First-principles data

trigonal Ga₂NP(112̄0) surface (#156) (3.5 Å slab) was studied in WC, where its valence band maximum below the vacuum level equals 5.50 eV.

Within r2SCAN meta-GGA, the neutral Ta self-interstitial in lacunar spinel GaTa₄Se₈ (supercell of 26 atoms) is found to have a N(E) within ~0.4 eV of EF of 0.330 states/eV per atom.

A two-dimensional crystal of orthorhombic SnO (#31) (3-layer slab) was studied in HSE06@PBE, where its valence band maximum below the vacuum level equals 5.66 eV. As measured, SnO (P4/nmm) has an ionisation energy of 4.65 eV (film, p-type, measured in air, photoelectron spectroscopy in air).

trigonal ordered CuGa₀.₅Al₀.₅O₂(112̄0) surface (#164) (5.8 Å slab) was studied in DFT (PBE), where its electron affinity (EA) equals 3.77 eV.

Within r2SCAN meta-GGA, Ga4SbP3 (P-43m) is found to have a maximum phonon frequency at Γ (simulation cell) of 342.7 cm⁻¹.

rhombohedral ordered In₀.₄Ga₀.₆As₀.₈Sb₀.₂(112̄0) surface (#160) (6.3 Å slab) was studied in DFT-LDA (remark: doubtful: it includes the strain energy of another functional's geometry), where its E_surf equals 0.68 J m-2.

orthorhombic TiGeO₄(010) surface (#65) (16.3 Å slab) was studied in DFT (PBE), where its electron affinity (EA) equals 6.56 eV.

A two-dimensional crystal of Bi₂Te₃ was studied in PBE+D3(BJ), where its electron affinity (EA) equals 4.33 eV.

Within DFT (PBE), tetragonal FeCl₂(100) surface (#136) (11.9 Å slab) (remark: not the ground state) is found to have a spin polarization near the Fermi level of -100 % and a maximum local spin moment of 3.421 Bohr magnetons.

The neutral Si vacancy in low cristobalite (SiO₂) (supercell of 24 atoms) was studied in HSE06@PBE, where its calculated max. energy gap near EF equals 3.521 eV, its calculated highest occupied to lowest unoccupied eigenvalue gap equals 2.486 eV, its total spin moment ms of the cell equals 4 Bohr magnetons and its maximum local spin moment equals 0.571 Bohr magnetons. In the lab, undoped SiO2 (P3221) shows an optical gap of 9.65 eV (low-loss EELS onset).

A sheet of In3GaSe4 (Cm) (1 layer) was studied in HSE06@PBE (remark: doubtful), where its electron affinity (EA) equals 4.02 eV.

trigonal ordered Ge₀.₅SiSn₀.₅C (#156) was studied in PET-OMAD-S (machine-learned potential), where its bulk modulus equals 121 GPa.

Within DFT (PBE), orthorhombic CoCuSi₂(010) surface (#31) (15.6 Å slab) is found to have a N(E) within ~0.2 eV of EF of 0.424 states/eV per atom.

Within DFT (PBEsol), BC8 Ge(110) surface (film thickness: 9.8 Å, termination: H) (remark: doubtful: the gap is so narrow that the bands may be crossed or inverted) is found to have a calculated minimum direct energy gap of 0.078 eV.

Within DFT (PBE), the (010) surface of Ta2NbP3 (Amm2) (9.9 Å film) (remark: doubtful: the cells may differ in a second way, such as a distortion that only some of them made, so their differences needn't come from the stated change) is found to have a work function Φ of 4.00 eV.

Within PBE+D3, orthorhombic Rb₂S(010) surface (#62) (7.6 Å slab) (remark: doubtful: it includes the strain energy of another functional's geometry) is found to have an E_surf of 0.47 J m-2.

A sheet of ZrSnSe4 was studied in DFT (PBEsol) (remark: doubtful), where its work function Φ equals 5.82 eV.

Within DFT (PBE), rhombohedral Ti₈C₅ (#166) is found to have a cell length a of 6.133 Å and a lattice constant c of 14.88 Å. Experimentally, Ti8C5 (R-3m) has a = 6.115, c = 14.9 Å (trigonal ordered).

N at the O position (site 2 of 6) in orthorhombic ordered Hf₀.₇₅Zr₀.₂₅O₂ (#38) (1 out of 16) was studied in DFT (PBE), where its total spin moment ms of the cell equals 1 Bohr magnetons and its maximum local spin moment equals 0.700 Bohr magnetons.

orthorhombic NiSi (#59) was studied in DFT (PBEsol), where its atomic volume equals 11.3 Å³/atom. As measured, NiSi (Pnma) has a volume of 12.15 Å³/atom (diffraction).

rutile SnO₂(100) surface (#136) (9.5 Å slab) was studied in DFT-LDA, where its calculated band gap equals 1.41 eV. Experiment gives SnO2 (P42/mnm) a band gap of 3.5 eV (n-type electrode).

The neutral Si vacancy in monoclinic Y₂GeSiO₇ (#8) (55-atom cell, μi = μi(pure element)) was studied in AM05 (remark: doubtful: it includes the strain energy of another functional's geometry), where its ΔEf equals 15.44 eV.

trigonal ordered Ga₀.₅Al₀.₅P(112̄0) surface (#156) (5.8 Å slab) was studied in DFT-LDA, where its valence band maximum below the vacuum level equals 5.88 eV.

ilmenite-type ZnGeO₃(112̄0) surface (7.5 Å slab) was studied in DFT-LDA, where its electron affinity (EA) equals 5.65 eV.